{"formula": "ScHf5N3", "sg": "C2/m, #12", "case": "(110) facet", "xc": "r2SCAN meta-GGA", "surface energy [J/m2]": 2.27}
{"formula": "BeAl2O4", "sg": "Pmma, #51", "measured": "BeAl2O4 (Pnma): volume = 8.16 Å³/atom (diffraction)", "xc": "r2SCAN meta-GGA", "volume [Å³/atom]": 8.2}